Computed values

PET-OMat-S (machine-learned potential) predicts that Zr₆AuAg (#139) has a volume per atom of 21.7 Å3/atom.
PBEsol predicts that Pb4SnS3Se2 (Cm) has a volume per atom of 26.4 Å3/atom.
MACE-MPA-0 (machine-learned potential) gives La₂Ni₂In (#127) a volume per atom of 22.8 Å3/atom.
HSE06 predicts that Mg₄Pt₄Zn₃In (#215) has a volume per atom of 19.4 Å3/atom.
PBEsol predicts that BaPbSr₂Hf₂S₈ (#38) has a volume per atom of 25.5 Å3/atom.
PBEsol predicts that HfTi₄C₂N₃ (#107) has a volume per atom of 10.0 Å3/atom.
r2SCAN+D3(BJ) predicts that PtSe₂ (#166) has a volume per atom of 22.5 Å3/atom. When PtSe2 (P-3m1) is measured, the volume is 20.18 Å³/atom (diffraction).
PET-OMat-S (machine-learned potential) predicts that C15 NbCr₂ (#227) has a volume per atom of 14.0 Å3/atom. Experimentally, NbCr2 (Fd-3m) has a volume of 14.13 Å³/atom (diffraction).
HSE06 gives Ra₂PbTeO₆ (#225) a volume per atom of 16.7 Å3/atom.
PBEsol gives CaIn₂SnBi₂ (#26) a volume per atom of 29.5 Å3/atom.
HSE06 predicts that NaPSe₃ (#12) has a volume per atom of 27.5 Å3/atom.
PBEsol predicts that Y₆AsSb₅ (#12) has a volume per atom of 27.7 Å3/atom.
PBEsol gives Y₄CoIrPd (#10) a volume per atom of 21.6 Å3/atom.
HSE06 predicts that MgZn2HgSTe3 (Amm2) has a volume per atom of 29.2 Å3/atom.
SevenNet-l3i5+D3(BJ) (machine-learned potential) predicts that Ba2Sr4TiO8 (I4/mmm) has a volume per atom of 18.2 Å3/atom.
PBEsol gives PdNi₄ (#139) a volume per atom of 11.3 Å3/atom.
SevenNet-0 (machine-learned potential) predicts that ZnWO₄ (#14) has a volume per atom of 11.8 Å3/atom. When ZnWO4 (P2/c) is measured, the volume is 11.07 Å³/atom (293 K, diffraction).
SevenNet-0 (machine-learned potential) gives Sn2SbSe4 (Fdd2) a volume per atom of 29.8 Å3/atom.
r2SCAN+D3(BJ) predicts that In₂SnTeO₈ (#65) has a volume per atom of 12.3 Å3/atom.
PET-OMAD-S (machine-learned potential) predicts that TiCuSb (#139) has a volume per atom of 16.7 Å3/atom.
r²SCAN gives Na₂BaFeV₂O₈ (#164) a volume per atom of 13.4 Å3/atom. Measurements on Na2BaFeV2O8 (P-3m1) find a volume of 13.65 Å³/atom (293 K, diffraction).
PBEsol predicts that MoAu₂ (#63) has a volume per atom of 16.3 Å3/atom.
PBEsol gives Cu₄Al (#164) a volume per atom of 12.0 Å3/atom.
PET-MAD-S 1.6 (machine-learned potential) gives Heusler ScPt₂In a volume per atom of 17.5 Å3/atom.